DFT-PBEsol run on FePt₂Ni₈ intermetallic (space group C2/m, no. 12), (100) facet, 18.5 Å film finished: WF = 5.0 eV
HISS run on Sc₃HfPd₄ intermetallic (space group R-3m, no. 166), (11-20) facet, 11.6 Å film finished: WF = 3.6 eV
r2SCAN+SOC run on gold tin antimonide (Au₂SnSb) (space group R-3m, no. 166), (11-20) facet, 6.1 Å film finished: WF = 4.7 eV
hybrid DFT (HSE06) run on discandium carbide (space group R-3m, no. 166), (10-11) facet, 14.1 Å film finished: WF = 3.1 eV
hybrid DFT (HSE06) run on RhBi₂ intermetallic (space group P2₁/c, no. 14), (010) facet, 3.4 Å film finished: WF = 4.4 eV
DFT-PBEsol run on HfZrCTe (space group P-3m1, no. 164), (11-20) facet, 3.5 Å film finished: WF = 4.0 eV
hybrid DFT (HSE06) run on magnesium germanide (Mg₃Ge₂) (space group P4₃2₁2, no. 96), (101) facet, 9.9 Å film finished: WF = 3.9 eV
r2SCAN+rVV10 run on MnSeF (space group P3m1, no. 156), 2D sheet, 1 layer (remark: doubtful) finished: WF = 5.6 eV
rMGGAC run on 1T-palladium diselenide, (11-20) facet, 3.8 Å film finished: WF = 4.5 eV; vs experimental value: PdSe2 (puckered pentagonal layered, Pbca): work function = 4.88 eV (film, 20 layers, Kelvin probe force microscopy)
DFT (r2SCAN) run on WSi₂C₃, (010)-oriented slab, about 14 Å thick (on the ordered crystal's own axes) finished: WF = 5.3 eV
DFT (r2SCAN) run on BaLa₂Co intermetallic (space group R3m, no. 160), (11-20) facet, 4.1 Å film finished: WF = 2.6 eV
DFT (r2SCAN) run on Y₂PtIn intermetallic, (110)-oriented slab, about 10 Å thick (on the ordered crystal's own axes) finished: WF = 3.3 eV
DFT-PBEsol run on titanium vanadium oxide (Ti₂VO₄) (space group Fdd2, no. 43), (100) facet, 4.7 Å film finished: WF = 3.4 eV
DFT (LDA) run on SrZnSb2 (space group I4/mmm), (100) surface, 10.9 Å film finished: WF = 3.9 eV
HSE12s run on TaNb9 (space group P4/mmm), (110) surface, 9.2 Å film finished: WF = 4.7 eV
hybrid DFT (HSE06) run on MgYSc₄ intermetallic (space group P4/mmm, no. 123), (101) facet, 9.6 Å film finished: WF = 3.1 eV
DFT (r2SCAN) run on yttrium palladium antimonide (YPd₄Sb₂) (space group P4₂/mnm, no. 136), (001) facet, 4.3 Å film finished: WF = 4.7 eV
hybrid DFT (HSE06) run on CaAu2GaAl (space group P4/nmm), (100) surface, 4.3 Å film finished: WF = 3.8 eV
DFT (r2SCAN) run on strontium iridium nitride (Sr₂IrN₂) (space group I4/mmm, no. 139), (001) facet, 18.6 Å film finished: WF = 1.5 eV
DFT-PBEsol run on PdCuAsO (space group P4/nmm, no. 129), (100) facet, 3.9 Å film finished: WF = 5.2 eV
rev-vdW-DF2 run on MgY₂Ag intermetallic, (110)-oriented slab, about 10 Å thick, with Cu for the outermost Ag finished: WF = 3.6 eV
DFT (LDA) run on LaGaAl₃ intermetallic (space group I4mm, no. 107), (100) facet, 6.4 Å film finished: WF = 4.1 eV
MS-PBEl run on CuPS (space group Pnma, no. 62), (010) facet, 8.8 Å film finished: WF = 5.0 eV
DFT (r2SCAN) run on titanium monoboride (space group Cmcm, no. 63), (100) facet, 9.8 Å film finished: WF = 3.9 eV